Simulation summary

| Formula | Space group | Case | Functional | Remark | Result | measured |
|---|---|---|---|---|---|---|
| ordered In0.5Ga0.5Sb(11-20) surface | P3m1 | 9.1 Å slab | r2SCAN+D4 | doubtful: it includes the strain energy of another functional's geometry | surface energy 0.47 J/m^2 | - |
| Sc2AlN3 | C2/m | Sr-for-Sc substitution (SrSc) (site 1 of 2), x_Sr = 6.25% | GGA-PBE | - | computed largest Eg near the Fermi energy 0.564 eV; computed ε(lowest unoccupied) − ε(highest occupied) 0.000 eV | - |
| Zr6FeS2 | P-62m | - | LDA | - | DOS within ~0.4 eV of EF 0.795 states/eV per atom | - |
| CuAl2-type Ta2Ni(101) surface | I4/mcm | 9.6 Å slab | GGA-PBE | - | work function Φ 4.26 eV | - |
| ordered Ge2.5Si0.5N4 | F-43m | neutral missing N atom (VN) (next to 3 Ge and 1 Si), 28-atom cell, chemical potentials of the pure elements | PET-OMAD-S (machine-learned potential) | - | formation enthalpy 3.02 eV | - |
| SnGeSiN4 | Pm | Bi substituting for Sn (site 1 of 2), 1 in 4 | MACE-MPA-0 (machine-learned potential) | - | energy of substitution 2.25 eV | - |
| Ce3HfO8 | Pm-3m | - | GGA-PBE | - | average volume per atom 12.9 Å³ per atom | - |
| ZrGeSi4N8 | C2/m | - | GFN1-xTB (tight binding) | - | harmonic mean of the directional hole effective masses 1.024 m0; Voigt–Reuss–Hill shear modulus 138.1 GPa; polycrystalline Young's modulus (Hill) 342.0 GPa; maximum zone-centre vibrational frequency of the computational cell 768.2 cm-1 | - |
| Pb2ZrTiO6 | Pm | neutral O vacancy (next to 2 Zr), 30-atom cell, from the pure elements | AM05 | - | formation enthalpy 5.16 eV | - |
| CsNbF6(11-20) surface | R-3 | 12.0 Å slab | PET-MAD-S 1.6 (machine-learned potential) | - | surface energy 0.13 J/m^2 | - |
| Bi2FeAlO6 | R3 | neutral missing Bi atom (VBi) (site 2 of 2), 40-atom cell, chemical potentials of the pure elements | GGA-PBEsol | not the ground state | formation enthalpy 3.26 eV | - |
| ordered Ga0.6Al0.4Sb(100) surface | Imm2 | 8.7 Å slab | r²SCAN | doubtful: it includes the strain energy of another functional's geometry | surface energy 0.60 J/m^2 | - |
| CdFeBr4 | C2/m | - | rVV10 | - | computed energy band gap 0.00 eV | - |
| WSBr(001) surface | F-43m | 10.1 Å slab | HSE06@PBE | - | conduction band minimum below the vacuum level 3.39 eV | - |
| hcp Al(10-10) surface | - | 9.9 Å slab | MS2 | - | work function Φ 4.08 eV | Al (fcc, Fm-3m): work function = 4.08 eV |
| RbAlO2 | Pna2_1 | - | HSE06@PBE | - | computed energy band gap 5.37 eV | - |
| ordered Mg0.5Zn0.5Te | R3m | Ag-for-Zn substitution (AgZn) (site 1 of 2), 1/8 substitution | r²SCAN | - | energy of substitution 1.54 eV | - |
| Zr6CO | P312 | - | GGA-PBEsol | - | average volume per atom 18.0 Å³ per atom | - |
| TiGeSi | - | (010) film, about 8 Å thick (on the ordered crystal's own axes), with C for the outermost Ge | LDA | - | mean nearest-neighbour distance 2.333 Å; height difference Δz between the highest and lowest atoms 5.971 Å; distance from a substituted site to the nearest host atom in the film 2.006 Å | - |
| NbAs | I4_1md | - | r²SCAN | - | average volume per atom 17.6 Å³ per atom | volume = 17.39 Å³/atom (diffraction) |
| MnFe3 | Cmmm | (010) surface, 3.9 Å film | SevenNet-l3i5 (machine-learned potential) | - | surface energy 1.71 J/m^2 | - |
| LaSbTe(100) surface | P4/nmm | 4.4 Å slab | LDA | doubtful: it includes the strain energy of another functional's geometry | surface energy 0.70 J/m^2 | - |
| SnSi2Ge3 | I-4m2 | (100) surface, 8.2 Å film, hydrogen-capped | HSEsol | - | conduction band minimum below the vacuum level 3.35 eV | - |
| Al3B5N8 | Cm | S-for-N substitution (SN) (site 4 of 6), 1/16 substitution | GGA-PBEsol | - | lattice constant a 9.635 Å; b 5.636 Å; c 5.044 Å; avg. dopant–NN distance (2 neighbors) 1.977 Å; change in average atomic volume 7.208 % | - |
| ordered Sc0.5In0.5N(11-20) surface | R-3m | 6.6 Å slab | GGA-PBE | - | computed energy band gap 0.37 eV | - |
| Sn2BiSb3Te8 | Cm | sheet, 1 layer | HSE06@PBE | - | computed smallest direct gap 1.063 eV | - |
| OsNi3B4 | Pm | - | PET-OMat-S (machine-learned potential) | - | ΔEf -0.19 eV per atom | - |
| HfSnO4 | Cmmm | - | GGA-PBE | - | average volume per atom 12.7 Å³ per atom | - |
| CdI2-type MgI2 | - | two-dimensional crystal, 4 ML | LDA | - | ionization potential 6.68 eV | - |
| CuO | P4_2/mmc | Ag-for-Cu substitution (AgCu), x_Ag = 25% | WC | doubtful: the average over energy may be far from the value at the Fermi level itself, and can even change the other way | DOS within ~0.4 eV of EF 0.543 states/eV per atom | - |
| ordered Mg0.5Cd0.5GeAs2 | I-4 | - | GGA-PBEsol | - | computed energy band gap 0.26 eV | - |
| Ti5MoN6(100) surface | C2/m | 8.9 Å slab | BLYP | - | DOS within ~0.2 eV of EF 0.512 states/eV per atom | - |